DFT results

crystal & space group & case & functional & remark & volume [Å³/atom] & measured \\
\hline
K2P2SO5 & Imm2 & - & DFT (PBEsol) & doubtful & 22.9 & - \\
cesium scandium sulfide CsScS2 & R-3m, no. 166 & - & PET-MAD-S 1.6 (machine-learned potential) & - & 25.9 & - \\
Ba2Ga4SeS3Te4 & Pm, no. 6 & - & PET-MAD-S 1.6 (machine-learned potential) & - & 31.7 & - \\
lanthanum gold silicide LaAu2Si2 & Fmmm, no. 69 & - & PET-OMat-S (machine-learned potential) & - & 19.8 & LaAu2Si2 (I4/mmm): volume = 19.15 Å³/atom (diffraction) \\
intermetallic CdIr2Sn2 & P-3m1, no. 164 & - & HSE06 hybrid DFT & - & 19.2 & - \\
Hf4CN & Cmmm, no. 65 & - & DFT (PBEsol) & - & 15.5 & - \\
ZnAlAsS & R3m, no. 160 & - & PBEsol+D3(BJ) & - & 20.5 & - \\
wurtzite CdSe & P63mc & -0.75% uniaxial strain along [11-20] & bond-order (force field) & - & 27.5 & unstrained CdSe (P63mc): volume = 28.05 Å³/atom (diffraction) \\
Ba2Ca2SbTe2Cl & I4/mmm, no. 139 & - & DFT (PBEsol) & - & 36.1 & - \\
V2Ir3Al & P4/mmm & - & AM05 & - & 13.4 & - \\
indium aluminum antimonide InAlSb2 & P3m1, no. 156 & - & DFT (PBEsol) & - & 31.9 & - \\
InAlBAs3 & Cm, no. 8 & - & DFT (PBEsol) & - & 20.8 & - \\
Zr2SnSe5Te & Cm, no. 8 & - & rVV10 & - & 27.9 & - \\
MgLa2SiO6 & C2/m, no. 12 & - & DFT (PBEsol) & - & 10.9 & - \\
AgHg2AlSe2S2 & Cm, no. 8 & - & HISS & - & 25.2 & - \\
beryllium cadmium selenide BeCdSe2 & Cm, no. 8 & at 1.5 GPa & DFT (PBEsol) & - & 21.3 & - \\
hexagonal tungsten mononitride & P-6m2, no. 187 & +2% biaxial strain in the (10-10) plane & DFT (PBEsol) & - & 10.3 & unstrained WN (P-6m2): volume = 10.23 Å³/atom (diffraction) \\
orthorhombic copper germanide & - & -1% uniaxial strain along [001] & r2SCAN meta-GGA & - & 12.3 & - \\
alpha-titanium & P63/mmc, no. 194 & +1% uniaxial strain along [11-20] & AM05 & - & 16.7 & unstrained Ti (P63/mmc): volume = 17.66 Å³/atom (diffraction) \\
intermetallic AuAgAl2 & P4/mmm, no. 123 & - & DFT (PBEsol) & - & 16.2 & - \\
TiF2 & R3m & - & rVV10 & - & 11.8 & TiF2 (Fm-3m): volume = 11.42 Å³/atom (diffraction) \\
intermetallic CaLaCoCu & C2, no. 5 & - & r2SCAN+rVV10 & - & 22.2 & - \\
strontium lanthanum zirconium oxide SrLa2ZrO6 & R3, no. 146 & - & r2SCAN meta-GGA & - & 16.0 & - \\
RbAlPH & P63mc, no. 186 & -1.5% biaxial strain in the (0001) plane & PET-OMAD-S (machine-learned potential) & - & 20.9 & - \\
Zr2Pt2Se7Te & P3m1 & - & r2SCAN+rVV10 & - & 24.1 & - \\
Hf3CN2 & I4/mmm & - & r2SCAN meta-GGA & - & 11.9 & - \\
intermetallic Rh2PdZn3 & P4/mmm, no. 123 & at 8 GPa & r2SCAN meta-GGA & - & 13.0 & - \\
yttrium gold oxide YAuO2 & R-3m, no. 166 & - & DFT (PBEsol) & - & 16.2 & - \\
Ni3Sn-type Ni3In & - & +4.5% biaxial strain in the (11-20) plane & PET-OMat-S (machine-learned potential) & - & 13.7 & - \\
YScCu2O2Te2 & P4mm, no. 99 & - & HSE06 hybrid DFT & - & 17.8 & - \\
NaMgSbO4 & I-4, no. 82 & at 20 GPa & optB86b-vdW & - & 11.1 & - \\
calcium lead chloride CaPbCl4 & P4/mmm, no. 123 & - & optB88-vdW & - & 27.2 & - \\